Calculated properties

formula & symmetry & case & theory & result & lab value \\
\hline
InBPSb & R3m & ε$_{biax}$ = +1.5% in the (0001) plane & PBEsol & ε$_{zz}$ (z normal to the (0001) plane) -0.584 % & - \\
AuAg$_2$Sn & P3m1 & - & r2SCAN & ΔH$_f$ 0.10 eV per atom & - \\
rocksalt CsF & - & ε$_{biax}$ = -1% in the (001) plane & r2SCAN & electron effective mass 0.59 m_0 & - \\
MgGeN2 & R-3m & +1.5% biaxial strain in the (0001) plane & PBEsol & lattice parameter a 3.010 Å; cell parameter along the c axis 14.87 Å; mass per unit volume 5.335 g/cm^3; average nearest-neighbor distance 2.098 Å; minimum distance from Ge to its nearest neighbors 2.059 Å; largest Ge–ligand distance in the first coordination shell 2.059 Å & unstrained MgGeN2 (Pna21): density = 4.41 g/cm³ (X-ray density, X-ray powder diffraction) \\
CdHgSe2 & P-4m2 & - & PBEsol & bulk elastic modulus 52 GPa & - \\
BaAu2 & P6/mmm & -0.5% biaxial strain in the (10-10) plane & optB88-vdW & electronic DOS in a window of about ±0.2 eV centered on the Fermi energy 0.320 states/eV per atom; average Fermi velocity 6.296 10⁵ m/s; E$_{strain}$ 0.288 meV per atom; mean biaxial stress (tension positive) -0.271 GPa & - \\
cubic BAs & F-43m & -1.2% biaxial strain in the (110) plane & LDA & cell volume per atom 13.0 Å3/atom & unstrained BAs (F-43m): volume = 13.63 Å³/atom (diffraction) \\
TaNbC & P3m1 & - & PBEsol & resistivity ρ at 300 K 21.1 μΩ-cm & - \\